DFT results

demicheleite-(Cl) (BiSCl) [Pnma] | HSE06 hybrid DFT | calculated VBM–CBM gap 2.56 eV [expt.: band gap = 1.89 eV (experimental value quoted from Springer Materials)]